Calculated properties

Calculations on a thin (010)-oriented layer of AsCd (about 8 Å thick, with Bi for the outermost As) with HSE yield a theoretical Eg^dir of 0.816 eV.
With GLLB-SC, we obtain for a nanosheet of MoTe₄W (C2/m) (2 layers) a theoretical Eg^dir of 1.466 eV.
Calculations on SSeSn (C2/m) with HSE yield a theoretical Eg^dir of 1.785 eV.
Calculations on the (0001) surface of Ga2Se3 (P6122) (9.6 Å film) with GLLB-SC yield a theoretical Eg^dir of 2.224 eV. Experimentally, bulk Ga2Se3 (α, sphalerite, F-43m) has a smallest direct gap of 2.1 eV.
Calculations on a nanosheet of In₂SeTe (R3m) (3 layers) with HSE06@PBE yield a theoretical Eg^dir of 1.087 eV.
Calculations on delafossite CuInO₂ (R3̄m) with r2SCANh yield a theoretical Eg^dir of 2.182 eV.
Calculations on the (0 0 1) face of IIn (Cmcm) (4.7 Å film) with HSE06@PBE yield a theoretical Eg^dir of 2.578 eV.
Calculations on a nanosheet of STeW (R3m) (2 layers) with PBE0@PBE yield a theoretical Eg^dir of 1.732 eV.
Calculations on the (100) surface of rutile TiO2 (P42/mnm) (13.9 Å film) with HSE yield a theoretical Eg^dir of 3.716 eV. In the lab, bulk TiO2 (rutile, P42/mnm) shows a smallest direct gap of 3.2 eV.
Calculations on GeSb₂Te₄ (R3m) with HSE yield a theoretical Eg^dir of 0.438 eV.
Calculations on the (110) surface of tetragonal SiS2 (I-42d) (10.0 Å film) with PBE+D3(BJ) yield a theoretical Eg^dir of 2.445 eV.
Calculations on a nanosheet of orthorhombic GeS (Pnma) (1 layer) with HSE yield a theoretical Eg^dir of 2.533 eV. In experiments on bulk GeS (Pnma), the smallest direct gap is 1.6 eV (single crystal, room-temperature absorption).
Calculations on the (100) surface of InGaAlAs3 (Imm2) (4.1 Å film) with GGA-PBEsol yield a theoretical Eg^dir of 1.420 eV.
With r²SCAN, we obtain for a thin (110)-oriented layer of ClK (about 11 Å thick, with Na for the outermost K) a theoretical Eg^dir of 4.680 eV.
With rSCAN, we obtain for monoclinic AlGaO₃ (C2/m) a theoretical Eg^dir of 4.019 eV. Measurements on AlGaO3 (alloy, R-3c) find a band gap of 6.45 eV (film, XPS energy-loss onset).
Calculations on the (010) surface of AlBN2 (Pmc21) (10.0 Å film) with HSE06@PBE yield a theoretical Eg^dir of 3.362 eV.
Calculations on the (100) surface of KLaHf2O6 (I-42m) (11.4 Å film) with GGA-PBE yield a theoretical Eg^dir of 3.832 eV.
With PBE0@PBE, we obtain for the (010) surface of Al3GaP4 (Cm) (3.9 Å film) a theoretical Eg^dir of 3.760 eV.
Calculations on the (010) surface of HfSiO4 (Cmmm) (9.7 Å film) with HSE06@PBE yield a theoretical Eg^dir of 3.145 eV.
With HSE06@PBE, we obtain for the (001) surface of CsBaI3 (Pnma) (10.1 Å film) a theoretical Eg^dir of 4.672 eV.
With GGA-PBEsol, we obtain for the (11-20) surface of InGaSbAs (R3m) (4.3 Å film) a theoretical Eg^dir of 1.488 eV.
With HSE06@PBE, we obtain for the (0 0 1) face of BiNaO₂ (C2/c) (4.8 Å film) a theoretical Eg^dir of 3.635 eV.
Calculations on Al₂GaInN₄ (Cm) with PBE0@PBE yield a theoretical Eg^dir of 3.724 eV.
With GGA-PBE, we obtain for the (1 1 0) face of B1 PbTe (13.7 Å film) a theoretical Eg^dir of 0.850 eV. Experiment gives bulk PbTe (rocksalt, Fm-3m) a smallest direct gap of 0.32 eV (300 K, direct).